Measurements on BaSe (Fm-3m) at ambient pressure find a = 6.6 Å. Measurements on BaSe (cubic, Fm-3m) at ambient pressure find a density of 5.02 g/cm³ (298 K). PBEsol predicts that rocksalt BaSe (pressure: 1.5 GPa) has an a-axis lattice constant of 6.475 Å, a volumetric mass density of 5.292 g/cm³, a ⟨dNN⟩ of 3.238 Å, a shortest Se nearest-neighbour distance of 3.238 Å, a largest Se–ligand distance in the first coordination shell of 3.238 Å and a volume change of -3.377 %. PBEsol gives vacancy-ordered double perovskite Cs₂TeI₆ (remark: without LO-TO splitting) a highest Γ-point phonon frequency of 162 1/cm. PBEsol predicts that ScNbO₄ (#115) has an average volume per atom of 10.4 Å³ per atom. PBEsol predicts that Ba₂RuSnO₆ (#123) has an average volume per atom of 13.3 Å³ per atom. RPBE gives HgBa₂CuO₄ (#123) a density of electronic states g(E) within roughly 0.2 eV on either side of the Fermi level of 0.090 states/eV per atom. r2SCAN predicts that ordered Hf₀.₅Ti₀.₅WO₄ (#65) has an average volume per atom of 11.4 Å³ per atom. PBE+D3(BJ) predicts that ordered MoSSe₀.₅Te₀.₅ (#156) (+1% [112̄0] uniaxial strain) has an elastic strain energy of 0.987 meV/atom and a uniaxial stress σ (positive in tension) of 1.776 GPa. PBEsol predicts that SiC (#38) ((001) biaxial strain, ε = +1%) has a largest C–ligand distance in the first coordination shell of 1.899 Å and a strain perpendicular to the (001) plane of -0.635 %. LDA+U predicts that Fe2OF3 (Cmcm) (+1% biaxial strain in the (001) plane) (remark: not the ground state) has a net spin moment of 1.50 μB/atom. PET-OMat-S+D3(BJ) (machine-learned potential) gives Sc₅Ga₂N₇ (#166) (under biaxial strain of +1.5% in the (0001) plane, other dimensions fixed) an elastic strain energy of 7.739 meV/atom and a ⟨σ∥⟩ (tension positive) of 7.479 GPa. PBE predicts that InAl₂P₂As (#156) (+1.12% [11̄00]/[112̄0] shear strain) (remark: doubtful) has a mean electronic dielectric constant ε∞ of 9.829 and a long-wavelength index of refraction (isotropic average) of 3.135. PBE predicts that ZrSi3O8 (C2/m) has a formation enthalpy of -2.62 eV/atom. PBE gives HfGeO₄ (#115) a formation enthalpy of -2.35 eV/atom. PBEsol predicts that a sheet of In2TeSe (remark: doubtful) has an ionization potential (IP) of 5.33 eV. PBE gives TiW2NbO8 (Pmmm) an average volume per atom of 11.4 Å³ per atom. PBE gives LiPdGa₂ (#225) a formation enthalpy of -0.53 eV/atom. PBE predicts that ordered GaSb₀.₇₅As₀.₂₅ (#8) ((001) biaxial strain, ε = -1%) has an average volume per atom of 28.0 Å³ per atom. PBE predicts that SrCaSTe (R3m) (+1% uniaxial strain along [0001]) has an average volume per atom of 30.3 Å³ per atom. LDA gives BC2As (Pmm2) (+2% biaxial strain in the (100) plane) (remark: without LO-TO splitting) a highest Γ-point phonon frequency of 939 1/cm. PBEsol predicts that cotunnite-type CaH₂ has an effective mass of electrons of 0.70 mₑ. HSE06@PBE gives SnGa₂O₄ (#40) (+4.5% [001]/[100] shear strain) a theoretical minimum direct energy gap of 4.092 eV. PBE+D2 predicts that FeRu (#123) (uniaxially strained by +1% along [100], zero transverse strain) (remark: doubtful) has a density of electronic states g(E) within roughly 0.2 eV on either side of the Fermi level of 1.350 states/eV per atom, a mean Fermi velocity ⟨vF⟩ of 4.433 10⁵ m/s, an elastic strain energy of 2.133 meV/atom and a uniaxial stress σ (positive in tension) of 5.754 GPa. PBE+D3(BJ) predicts that TaTe₂ (#205) has a density of electronic states g(E) within roughly 0.4 eV on either side of the Fermi level of 1.191 states/eV per atom and a relative energy vs. the C2/m polymorph of 435.8 meV/atom. Experimentally, MoN (P63mc) has a volume of 10.01 Å³/atom (diffraction). BLYP gives δ-MoN (P63mc) an average volume per atom of 10.6 Å³ per atom. rev-vdW-DF2 predicts that MgNiSn₂H₆ (#38) has a density of electronic states g(E) within roughly 0.2 eV on either side of the Fermi level of 0.107 states/eV per atom. LDA gives Sr₄As₂O (#139) a formation enthalpy of -1.89 eV/atom. PBEsol predicts that KScSn₂O₆ (#38) (in the unit cell of KScTi₂O₆) has a theoretical band gap of 2.82 eV. LAK gives LuCo₃B₂ (#191) (in the unit cell of ScCo₃B₂) a density of electronic states g(E) within roughly 0.2 eV on either side of the Fermi level of 0.337 states/eV per atom, a spin polarization near the Fermi level of -28.72 % and a maximum atom-resolved spin moment of 0.493 μ_B. PBE gives LaHfNO₂ (#51) an average volume per atom of 14.3 Å³ per atom. PBE gives In₂Ga₄As₅Sb (#156) an average volume per atom of 27.3 Å³ per atom. LDA gives cubic perovskite AgMgF3 (Pm-3m) a theoretical minimum direct energy gap of 2.548 eV. PBE gives ordered Mg₀.₅Zn₀.₅S (#123) a volumetric mass density of 3.696 g/cm³, a ⟨dNN⟩ of 2.585 Å, an a-axis lattice constant of 3.655 Å, a lattice constant c of 5.172 Å and an average distance from the S site to its 6 nearest neighbors of 2.585 Å.